Computed values

compound, space group, system, functional, volume [Å³/atom], experiment
Na2CaHg, P4mm, -, r2SCAN, 32.0, -
zinc-blende AlP, F-43m, -, r2SCAN+rVV10, 20.5, -
CaMgCd4, No. 191, -, r2SCAN, 23.8, -
ThRhSi, P63/mmc, -, r2SCAN, 20.7, -
PdAu, No. 166, -, r2SCAN, 16.2, -
W2CrNiB3, No. 63, -, r2SCAN+rVV10, 9.7, -
YAuSn, No. 186, nonmagnetic calculation, r2SCAN, 23.5, YAuSn (P63mc): volume = 22.87 Å³/atom (diffraction)
GdOsH6, No. 160, -, r2SCAN, 10.8, -
Na2SrPt3H9, No. 164, -, r2SCAN, 10.0, -
HoPd2Pb, No. 59, -, r2SCAN, 19.8, -
BaAg2Sb2, P4/nmm, -, r2SCAN, 27.3, -
cubic rubidium calcium chloride, -, -, r2SCAN+rVV10, 30.3, -
sodium tetrachlorobismuthate (NaBiCl4), No. 88, -, r2SCAN, 26.0, -
tetragonal diiron boride, -, -, r2SCAN, 9.2, volume = 9.24 Å³/atom (diffraction)
cesium hexachloropalladate(IV) (Cs2PdCl6), No. 225, -, r2SCAN+rVV10, 28.8, -
CeThN2Te, No. 65, -, r2SCAN, 21.4, -